First-principles data

Task: estimate the r2SCAN+D3(BJ) result for BiInSb2S6 (space group No. 8) (at 4 GPa).
Answer: computed band gap 0.89 eV

Q: What does PBEsol give for Zr2ZnAl3 (space group R-3m)?
A: The lowest optical phonon at the zone centre (negative if imaginary) is 123.5 cm⁻¹.

Q: What does r2SCAN give for In4NAs2Sb (space group No. 82)?
A: The density is 5.941 g/cm³, the mean distance to the nearest neighbour is 2.400 Å, the lattice constant a is 5.956 Å, the lattice constant c is 11.74 Å and the mean distance from the In site to its first shell of neighbours is 2.216 Å.

Task: estimate the RPA@r2SCAN result for TaWMoP3 (space group No. 146).
Answer: energy of formation -0.68 eV per atom

Q: What does PBEsol give for ZrS2 (space group No. 14)?
A: The energy of formation is -1.58 eV per atom.
Measurements on ZrS2 (P-3m1) find a formation enthalpy of -576.9 kJ/mol (at 298 K).

Task: estimate the r2SCAN result for Sc2CoPd (space group No. 123) (remark: doubtful; without LO-TO splitting).
Answer: top optical phonon 278 cm⁻¹

Q: What does BEEF-vdW give for Pt2CuIn (space group No. 225)?
A: The volume is 16.3 Å³ per atom.

Q: What does rev-vdW-DF2 give for CdMg2S2Se (space group No. 160) (at 2 GPa) (remark: doubtful: the cell isn't fully relaxed)?
A: The volume is 24.6 Å³ per atom.

Task: estimate the rev-vdW-DF2 result for wurtzite-derived Mg2SbN3.
Answer: energy of formation -0.40 eV per atom

Q: What does r2SCAN give for Ba2SrWO6 (space group No. 87) (remark: doubtful)?
A: The hole mass (harmonic mean over directions) is 3.279 m_e.

Q: What does PBEsol give for LaCoAl5 (space group No. 123)?
A: The volume is 18.2 Å³ per atom.

Task: estimate the r2SCAN+D4 result for CsBaN3O6 (space group No. 146) (using the CsCaN3O6 cell parameters).
Answer: computed smallest direct gap 2.595 eV